{"compound": "AlB2-type HfB2", "space_group": "P6/mmm", "lab value": "volume = 9.90 Å³/atom (diffraction)", "method": "LDA", "atomic volume [Å3/atom]": 9.5}
{"compound": "Hf2TiVO8", "space_group": "Cm, no. 8", "method": "PBEsol", "lattice parameter along the a axis [Å]": 12.59, "length of lattice vector b [Å]": 3.849, "lattice constant c [Å]": 6.711, "volumetric mass density [g/cm³]": 6.228, "mean nearest-neighbor separation [Å]": 1.884, "cell angle beta (conventional cell) [deg]": 106.8}